- PdGa (P213): r2SCAN+rVV10 a 4.884 angstrom [experiment: a = 4.89 Å (powder X-ray diffraction)]
- cubic zirconium tungstate (P213), on the r2SCAN structure: G0W0 and the Bethe-Salpeter equation, for the lowest exciton, which may be dark or indirect computed optical gap E_opt 4.41 eV [experiment: band gap 4.0 eV (powder)]
- C14 Laves phase TaFe2: r2SCAN+rVV10 magnetic moment 1.42 μB/atom
- dhcp La (P63/mmc): AM05 bulk modulus B 25 GPa [experiment: bulk modulus 24.3 GPa (300 K)]
- O18 Pb2 Se5 V3 (Pnma): r2SCAN0 E_form -1.55 eV atom⁻¹
- Co3 Nb1 (P63mc): optB86b-vdW magnetic moment 0.48 μB/atom [experiment: Co3 Nb1 (C15, Fd-3m): saturation moment per atom 0.128 μB]
- ZrSe3 (P21/m): r2SCAN+rVV10 static dielectric constant κ 12.5
- orthorhombic zinc germanium dinitride: DFT-LDA E_form -0.48 eV atom⁻¹